crystal, space group, case, method, remark, result, experiment
cubic HfTaIr₆ intermetallic, Fm3̄m, -, GGA-PBEsol, -, atomic volume 14.9 Å³ per atom, -
hexagonal FeNi₅ intermetallic, P6̄2m, -, GGA-PBEsol, -, C13 133.8 GPa; C33 412.9 GPa; C44 76.84 GPa; maximum local spin moment 2.735 μ_B; ν (Hill average) 0.316; longitudinal wave speed cL in a polycrystal 6.192 km/s, -
monoclinic TaCo intermetallic, P2₁/m, -, r²SCAN, -, bulk modulus B0 248 GPa, -
orthorhombic MnCoNi₁₄ intermetallic, Amm2, -, r²SCAN, -, ΔHf -0.02 eV atom⁻¹, -
tetragonal Nb₅CuAl₄ intermetallic, P4/mmm, +0.8% biaxial strain in the (110) plane, r²SCAN, -, cell parameter a 2.802 angstrom; lattice parameter c 20.78 angstrom; density 6.475 g/cm^3; ⟨dNN⟩ 2.787 angstrom; shortest Cu–neighbor distance in the first coordination shell 2.751 angstrom; longest Cu bond length in the first coordination shell 2.802 angstrom, -
monoclinic WSeTe, C2/m, C2/m order with 55% unlike pairs, r2SCAN+D3(BJ), -, ΔHf -0.34 eV atom⁻¹, -
rhombohedral Bi₃AsTe₆, R3m, -, rev-vdW-DF2, -, atomic volume 32.9 Å³ per atom, -
rhombohedral NiAgCu₅ intermetallic, R3m, -, GGA-PBEsol, -, atomic volume 12.0 Å³ per atom, -
tetragonal Co₃Pt₅ intermetallic, P4/mmm, -, SCAN+rVV10, -, magnetic moment per atom 0.97 Bohr magnetons per atom, -
orthorhombic Cu₁₀Au₂In₃Bi intermetallic, Pmmm, on the lattice of Pd10Au2In3Bi, r²SCAN, -, DOS within ~0.4 eV of EF 0.315 states/eV per atom, -
CaOF, C2/m, -, PBEsol+D3(BJ)-ATM, doubtful, orientationally averaged effective hole mass (harmonic average) 7.850 mₑ, -
monoclinic SnPb₃SeTe₂S, C2, -, r²SCAN, -, ΔHf -0.50 eV atom⁻¹, -
rhombohedral gadolinium copper aluminum germanide GdCuAl₄Ge₂, R3̄m, -, r²SCAN, -, magnetic moment per atom 0.89 Bohr magnetons per atom, -
tetragonal BaLaO₂Br, I4mm, -, r²SCAN, -, C44 -0.49 GPa, -
KGaSnS4, I-4, -, vdW-DF-cx, doubtful: it includes the strain energy of another functional's geometry, ΔHf -0.82 eV atom⁻¹, -
Cu2SnTe3, Imm2, -, r2SCAN+SOC, -, DOS within ~0.2 eV of EF 0.093 states/eV per atom, -
rhombohedral lithium niobium oxide LiNbO₃, R3m, -, HSE, -, atomic volume 12.3 Å³ per atom, LiNbO3 (R3c): volume = 10.55 Å³/atom (diffraction)
trigonal Cr₂TaCN₂, P3m1, -, MS2, -, DOS within ~0.2 eV of EF 0.358 states/eV per atom, -
rhombohedral CdGeN₂, R3̄m, -, r²SCAN, -, DOS within ~0.2 eV of EF 0.141 states/eV per atom; C11 99.50 GPa; C12 50.30 GPa; C13 66.42 GPa; C33 244.3 GPa; C44 -13.77 GPa, -
RuCuP, F-43m, -, SCAN, doubtful: it includes the strain energy of another functional's geometry, ΔHf -0.27 eV atom⁻¹, -
wurtzite InP, P6₃mc, -1.6% biaxial strain in the (10-10) plane, r²SCAN, -, strain energy per atom 5.483 meV per atom; average in-plane stress (σxx + σyy)/2 (tensile > 0) -2.156 GPa, -
orthorhombic TaCaNO₂, Imma, -, BLYP, doubtful: it includes the strain energy of another functional's geometry, ΔHf -2.59 eV atom⁻¹, -
trigonal Co₃AgCu₂ intermetallic, P3m1, -, EAM (force field), -, shear modulus (VRH average) 44.18 GPa; Hill-averaged Young's modulus 120.0 GPa; C11 210.9 GPa; C12 106.8 GPa; C13 94.50 GPa; C33 253.2 GPa, -
tin sulfide SnS₂, -, 2D slab, r²SCAN, -, orientationally averaged effective hole mass (harmonic average) 0.470 mₑ, -
trigonal bismuth telluride Bi₂Te₃, P3̄m1, -2% biaxial strain in the (0001) plane, GFN1-xTB (tight binding), -, strain energy per atom 3.954 meV per atom; average in-plane stress (σxx + σyy)/2 (tensile > 0) -1.081 GPa, -
tetragonal manganese telluride Mn₅Te₄, I4/m, spins ferromagnetic, r²SCAN, -, atomic volume 24.9 Å³ per atom, -
rhombohedral indium gallium zinc oxide InGaZnO₄, R3m, -, GGA-PBEsol, without LO-TO splitting, highest-frequency Γ mode without LO–TO splitting 625 1/cm, -
orthorhombic In₃SiSn₄, Cmmm, -, GGA-PBEsol, -, ΔHf 0.08 eV atom⁻¹, -
trigonal gold tin antimonide AuSnSb, P3m1, -, SevenNet-l3i5 (machine-learned potential), -, ΔHf -0.09 eV atom⁻¹, -
RbAlP, C2/m, -1.6% uniaxial strain along [010], HSE, -, atomic volume 25.7 Å³ per atom, -
orthorhombic MnFe₅Pt₆ intermetallic, Cmmm, -, GGA-PBEsol, not the ground state, DOS within ~0.4 eV of EF 0.856 states/eV per atom; spin polarisation in the vicinity of the Fermi level -14.06 %; shear modulus (VRH average) 102.9 GPa; Hill-averaged Young's modulus 267.0 GPa; maximum local spin moment 3.450 μ_B; ν (Hill average) 0.298, -
rhombohedral Y₂Zn₁₇ intermetallic, R3̄m, "+2.4% biaxial strain in the (0001) plane, other dimensions held", MACE-MPA-0 (machine-learned potential), -, strain energy per atom 10.04 meV per atom; average in-plane stress (σxx + σyy)/2 (tensile > 0) 3.925 GPa, -